Simulation summary

We ran SOGGA11 on Ga on the Pt site (6-fold site) in LaNiPt₄ (space group No. 162) (on 1 of 24 sublattice sites) and found that its density of states within about 0.4 eV of the Fermi level is 0.784 states/eV per atom.
We ran SevenNet-l3i5 (machine-learned potential) on MnSeO4 (space group Cmcm) and found that its volume is 13.9 Å³/atom. Experiment gives MnSeO4 (Pnma) a volume of 13.39 Å³/atom (diffraction).
When Hg on the Ga site in CaGaZn₃ (space group No. 107) (on 1 of 5 sublattice sites) is calculated with DFT (r2SCAN), the density of states within about 0.4 eV of the Fermi level is 0.393 states/eV per atom.
We ran DFT (PBEsol) on a (010) film of YPd6Zn5 (about 12 Å thick ({110} on the underlying tetragonal axes), with Pt for the outermost Pd) and found that its mean distance to the nearest neighbour is 2.637 Å, its height between the outermost atoms is 10.76 Å and its distance from a replaced site to the nearest atom of the rest of the film is 2.591 Å.
We ran hybrid DFT (HSE06) on neutral H at an interstitial site in pyrite-type N₂Sn (supercell size: 24 atoms, chemical potential limit: Sn-rich) (remark: doubtful: it includes the strain energy of another functional's geometry) and found that its formation energy is 2.95 eV.
We ran DFT (r2SCAN) on AgCl₄CoCs₂I₂ (space group No. 12) and found that its electron effective mass is 1.98 m_e.
We ran hybrid DFT (HSE06) on CuIn₄ (space group No. 12) and found that its density of states within about 0.4 eV of the Fermi level is 0.340 states/eV per atom.
When the (100) surface of GaAs (space group P42/mnm) (13.8 Å film) is calculated with PBEsol+D3(BJ) (remark: doubtful: it includes the strain energy of another functional's geometry), the surface energy is 0.68 J/m2. Experimentally, GaAs (F-43m) has a surface energy of 0.76 J/m² (single crystal, (110) face, double cantilever beam).
When a neutral Te vacancy defect (site 1 of 3) in Hg₄Se₂Te₃Zn (space group No. 44) (30-atom simulation cell, with respect to the elemental phases) is calculated with hybrid DFT (HSE06) (remark: doubtful: it includes the strain energy of another functional's geometry), the formation energy is 1.78 eV.
When CdPbSn₂Te₄ (space group No. 47) is calculated with PET-OMat-S (machine-learned potential), the volume is 32.5 Å³/atom.
We ran DFT (PBEsol) on CHf₃N₂ (space group No. 2) and found that its density of states within about 0.4 eV of the Fermi level is 0.259 states/eV per atom.
When the (110) facet of AlCoFe₄ (space group No. 123) (film thickness 7.9 Å) is calculated with r2SCAN+rVV10, the magnetic moment is 2.05 μB/atom.
We ran PET-OMAD-S (machine-learned potential) on As₂Ga₃In₂N₃ (space group No. 8) and found that its volume is 16.7 Å³/atom.
We ran DFT (r2SCAN) on Ga substituting for Zn in CdHg2ZnS4 (space group R3m) (1 in 4) and found that its computed widest gap near the Fermi level is 0.454 eV and its computed gap between filled and empty levels is 0.000 eV.
We ran hybrid DFT (HSE06) on a neutral Au interstitial in MgAu6In (space group P-6m2) (24-atom cell) and found that its density of states within about 0.4 eV of the Fermi level is 0.242 states/eV per atom.
When a neutral Sb vacancy defect (next to 4 In) in GaIn₃PSb₃ (space group No. 160) (32-atom simulation cell, with respect to the elemental phases) is calculated with DFT (r2SCAN), the formation energy is 2.37 eV.